[LDA] NbRu₂Al₃ [P4/mmm], +1.12% shear strain between [001] and [100]: average DOS within approximately ±0.2 eV of the Fermi level = 0.717 states/eV per atom, E(ε) − E(0) = 0.694 meV/atom, shear stress τ = 1.420 GPa
[GGA-PBEsol] HgZn₆S₇ [R3m]: computed energy gap = 0.93 eV
[vdW-DF-C09] C₁₈H₁₄N₂S₄ [P2₁/c]: harmonic mean of the directional hole effective masses = 4.687 m₀
[r²SCAN] InZrCu₄ [F-43m]: volume per atom = 14.6 Å^3/atom
[HSE06] NpCuSbO [P4/nmm]: net magnetization = 0.89 μ_B/atom
[r²SCAN] ζ′-Au₅Sn, +3% biaxial strain in the (0001) plane, other dimensions held: avg. NN distance rNN = 2.960 Å, shortest Au–X distance (X in the first shell) = 2.950 Å, maximum first-shell Au–neighbour separation r_max = 3.095 Å
[GGA-PBEsol] TiCoPtZn [F-43m] (remark: not the ground state): compression modulus = 197 GPa
[PET-OMAD-S+D3(BJ) (machine-learned potential)] AlInSe₃ [R3m] (remark: without LO-TO splitting): top zone-centre optical mode = 339 1/cm
[MS-PBEl] VPtSe₃Te [Cm], +3% biaxial strain in the (100) plane (remark: doubtful: the average over energy may be far from the value at the Fermi level itself, and can even change the other way): average DOS within approximately ±0.2 eV of the Fermi level = 0.349 states/eV per atom, spin polarisation near the Fermi level = 50.47 %
[GGA-PBEsol] Fe3Pt2Co5 [P4/mmm]: spin polarisation near the Fermi level = -53.83 %, largest atomic spin magnetic moment = 2.677 μB, mL (most magnetic element) = 0.043 μB
[SevenNet-0 (machine-learned potential)] Zn₃CuO₄ [P-43m]: volume per atom = 12.3 Å^3/atom
[GGA-PBEsol] Ga₃AlPBi₃ [Pmm2]: volume per atom = 28.5 Å^3/atom
[MS0] Ti₂Co₃Ni₂Al₃ [P4mm], +4.5% uniaxial strain along [100]: net magnetization = 0.36 μ_B/atom
[PET-OMat-S (machine-learned potential)] LaMn2GeSi [I4mm]: compression modulus = 101 GPa
[GGA-PBEsol] Hf2Sn [I4/mmm], +1.5% biaxial strain in the (001) plane (remark: doubtful: the average over energy may be far from the value at the Fermi level itself, and can even change the other way): average DOS within approximately ±0.2 eV of the Fermi level = 0.519 states/eV per atom
[HISS] Fe₅Co₄Si₃ [Imm2]: computed energy gap = 0.00 eV
[GGA-PBEsol] Ga4NAs2P [R3m], at 2.5 GPa: average DOS within approximately ±0.2 eV of the Fermi level = 0.068 states/eV per atom
[r²SCAN] Ba₃In₂As₂P₂ [Cm], +1.5% biaxial strain in the (001) plane, other dimensions held: E(ε) − E(0) = 3.162 meV/atom, average in-plane stress (tensile positive) = 1.152 GPa
[r²SCAN] anticotunnite Li₂O: computed energy gap = 6.77 eV [measured: Li2O (Fm-3m): band gap = 8.0 eV]
[SevenNet-l3i5 (machine-learned potential)] Hf3ZrC2 [Pm]: compression modulus = 123 GPa
[MVS] PdCu₈ [I4/mmm], +2.4% uniaxial strain along [001], other dimensions held: computed energy gap = 0.00 eV
[r²SCAN] BeP₂ [P2₁/c], -0.5% biaxial strain in the (010) plane: harmonic mean of the directional hole effective masses = 0.423 m₀, E(ε) − E(0) = 0.558 meV/atom, average in-plane stress (tensile positive) = -1.036 GPa
[HSE06] 27H-SiC [P3m1], -0.5% biaxial strain in the (0001) plane: volume per atom = 10.2 Å^3/atom [measured: unstrained SiC (R3m): volume = 10.35 Å³/atom (diffraction)]
[DD-r2SCANH] CsAgPtF₆ [P312], on the lattice of RbAgPtF6: computed Eg^dir = 6.376 eV
[GGA-PBEsol] Hf₂ZrTiO₈ [P-42m], +0.5% biaxial strain in the (001) plane (remark: doubtful): effective mass of electrons = 2.60 m₀
[HSE06] HfNbCrN₃ [C2/m] (remark: not the ground state): computed energy gap = 0.00 eV
[evGW@r2SCAN] SiC₂N₄ [Pn-3m], +3.6% biaxial strain in the (111) plane: strong-absorption edge at α = 10 × 10⁴ cm⁻¹ = 8.224 eV, reflectivity at 589 nm = 4.150 %, RI at 589 nm = 1.512, 589 nm extinction coefficient = 0.000, RI at 193 nm = 1.715, 193 nm extinction coefficient = 0.000
[mBEEF] WMo₅N₃ [P3m1] (remark: doubtful: it includes the strain energy of another functional's geometry): E_form = -0.16 eV per atom
[SevenNet-l3i5 (machine-learned potential)] Sc₅Ag₄In [P4/mmm], +2.25% biaxial strain in the (001) plane: E(ε) − E(0) = 2.777 meV/atom, average in-plane stress (tensile positive) = 1.024 GPa
[BEEF-vdW] Ti₆PdSn [P-3] (remark: doubtful: it includes the strain energy of another functional's geometry): E_form = -0.30 eV per atom
[r²SCAN] Mn2IrCo2PdAl2 [Imma] (remark: doubtful: it includes the strain energy of another functional's geometry): ΔE relative to the P-4m2 configuration = 38.66 meV/atom
[GGA-PBEsol] Tl₄IrS₄ [C2/m] (remark: without LO-TO splitting): top zone-centre optical mode = 345 1/cm